| Compound | Space group | System | measured | Functional | Remark | Theoretical band gap [eV] |
|---|---|---|---|---|---|---|
| Pb4S2SeTe | Pm | - | - | rev-vdW-DF2 | - | 0.5 |
| Pb2ScBiO6 | P4/mmm | at 1.5 GPa | - | LDA | - | 0.0 |
| Pd2PSb2I | P21 | - | - | LAK | - | 0.0 |
| PbFCl-type zirconium oxysulfide | - | biaxial ε∥ = -1.5%, (001) plane | - | HSE06@PBE | - | 1.8 |
| PbSi2 | C2/m | lattice fixed to that of SnSi2 | - | LDA | - | 0.0 |
| β-NaFeO2-type lithium indium selenide | - | biaxial ε∥ = -3%, (010) plane | unstrained LiInSe2 (Pna21): band gap = 2.86 eV | HSE06@PBE | - | 2.5 |
| PX-phase PTO | - | - | - | LDA | - | 2.0 |
| BaAgNiP2 | I-4m2 | - | - | PBE | - | 0.0 |
| InGaS3 | R3c | - | InGaS3 (P61): band gap = 2.73 eV (imaging spectroscopic ellipsometry) | PBE | doubtful: the gap is so narrow that the bands may be crossed or inverted | 0.1 |
| diopside (calcium magnesium metasilicate) | - | +1.5% uniaxial strain parallel to [010] | - | PBE+D3(BJ) | - | 4.9 |
| MgGe2HfO5 | P3m1 | - | - | LDA | - | 0.9 |
| AlGa3N2P2 | P3m1 | biaxially strained by +2.4% in the (0001) plane, cell otherwise fixed | - | LDA | - | 0.0 |
| Sn4S7Se | R3m | - | - | HSE06@PBE | - | 1.7 |
| Na3SbAs2Cl2 | Fmm2 | - | - | LDA | - | 0.0 |
| Sc3RuC4 | Immm | -2% biaxial strain in the (001) plane | - | PBEsol | - | 0.0 |
| Ge2C3 | R3m | biaxial ε∥ = -2.25%, (0001) plane | - | r2SCAN+rVV10 | - | 0.0 |